DFT results

crystal  symmetry  system  method  remark  maximum zone-center phonon frequency (no LO-TO splitting) [1/cm]  observed
Cu4 P1  I4/m  -  HSE06 hybrid DFT  without LO-TO splitting  230  -
Br3 Cs1 Pd1  C2/m  +4.5% biaxial strain parallel to (100), zero out-of-plane strain  GGA-PBEsol  without LO-TO splitting  264  -
Au1 Hf2 Nb1  P4/mmm  -  HSE06 hybrid DFT  without LO-TO splitting  201  -
cinnabar-type cadmium telluride  P3121  -  r2SCAN meta-GGA  without LO-TO splitting  160  CdTe (F-43m): highest zone-centre phonon 141 cm⁻¹ (Raman scattering)
Cd3Se2Te  P3m1  -1.5% biaxial strain in the (0001) plane  SevenNet-0 (machine-learned potential)  without LO-TO splitting  177  -
Fe7 Ga1  I4/mmm  +3% biaxial strain parallel to (110), zero out-of-plane strain  MACE-MPA-0 (machine-learned potential)  without LO-TO splitting  237  -
In1 Rb1 Se1  Cmcm  uniaxially strained by +1% along [010]  MACE-MPA-0 (machine-learned potential)  without LO-TO splitting  162  -
α-silver gallium oxide  R-3m  -  DFT-LDA  without LO-TO splitting  675  highest zone-centre phonon 674 cm⁻¹ (3-layer polytype, powder, Raman)
Ga1 La1 Ni1 Pt1  R3m  -  r2SCAN meta-GGA  without LO-TO splitting  224  -
Cu1 Ir1 Sc2  Fm-3m  under biaxial strain of +0.8% in the (110) plane  HSE06 hybrid DFT  without LO-TO splitting  273  -
Ga4AlN5  R3m  -  r2SCAN meta-GGA  without LO-TO splitting  795  -
Ge2In2S5  P-3m1  -  DFT-LDA  without LO-TO splitting  315  -
Ag1 As1 Cu2 S4  Pmn21  -  GGA-PBEsol  without LO-TO splitting  357  -
Al2 B1 P3  P3m1  uniaxially strained by +2% along [0001]  r2SCAN meta-GGA  without LO-TO splitting  690  -
Hf2 Rh9 Ti1  P-3m1  -  HSE06 hybrid DFT  without LO-TO splitting  252  -
Cd1 Cs1 Cu1 Se2  Cmme  -  GGA-PBEsol  without LO-TO splitting  312  -